## Ge1 O4 Ti1 (P2₁/c)
PBEsol results
directionally averaged hole effective mass (harmonic mean): 1.768 m₀

## Mo2 S1 Se3, two-dimensional (2D) nanosheet
HSE06 results
calculated direct gap E_g,dir: 2.006 eV

## Y2PbSnO6 (R32)
PBEsol results
mean atomic volume: 15 Å³/atom

## S8 Sn3 V1 (P2/m)
PBE+D3(BJ) results
mean atomic volume: 21 Å³/atom

## Ga1 N2 Y1 (P3m1)
PBE results
remark: without LO-TO splitting
highest-frequency Γ mode without LO–TO splitting: 611 cm-1

## zincblende gallium(III) phosphide (F4̄3m)
GW (G0W0 from PBE) results
calculated band gap E_g: 2.2 eV
experiment: band gap 2.2 eV (zincblende, 300 K)

## P, sheet, +1.6% uniaxial strain along a shortest lattice vector, other dimensions held
r2SCAN results
ionization potential (IP): 5.1 eV

## As3 Ga5 In1 P3 (Cm), biaxial ε_∥ = -2.25%, (001) plane
PBEsol+D3(BJ) results
effective mass of electrons: 0.11 m₀

## aluminum oxide (R3̄), +2% strain applied along the [0001] axis
HSE06 results
calculated direct gap E_g,dir: 7.625 eV
experiment: unstrained Al2O3 (α, R-3c): band gap 8.8 eV (300 K)

## Co2 Cs2 O7 Zn4 (P4₂/mnm)
PBE+U results
formation energy from the elements: -1.5 eV per atom

## Cd2SnGeO6 (R3), on the lattice of Zn2SnGeO6
HSE06@PBE results
calculated band gap E_g: 2.9 eV

## L10 iron palladium, at 7.5 gigapascals
r2SCAN results
near-Fermi-level density of states (DOS, window half-width ≈ 0.2 eV): 0.583 states/eV per atom
Fermi-surface average of v_F: 5.243 10⁵ m/s
spin polarization near the Fermi level: -56.87 %
highest spin magnetic moment among all atomic sites: 3.184 Bohr magnetons
experiment: FePd (P4/mmm) at ambient pressure: ordered moment 3.01 μB (for Fe, extrapolated from room temperature to 0 K, by neutron diffraction)

## strontium lanthanum gallate (I4mm), biaxial ε_∥ = -1.5%, (110) plane
PBEsol results
mean atomic volume: 13 Å³/atom

## NaYAsBr (R3m), at 8 GPa
LDA results
a-axis lattice constant: 3.974 Å
c: 18.89 Å
crystallographic density D_x: 5.145 g/cm3
mean distance to the closest neighbouring atom: 2.719 Å
shortest Na nearest-neighbour distance: 2.731 Å
distance from sodium to the furthest atom in its first coordination sphere: 2.830 Å

## Au1 Se2 Tl1 (I4̄m2), biaxial ε_∥ = -1%, (001) plane
r2SCAN results
mean atomic volume: 26 Å³/atom

## iron trigallide (P4₂/mnm), (001) in-plane biaxial strain of +3%, no out-of-plane cell relaxation
PBE results
remark: doubtful
E_strain: 19.84 meV per atom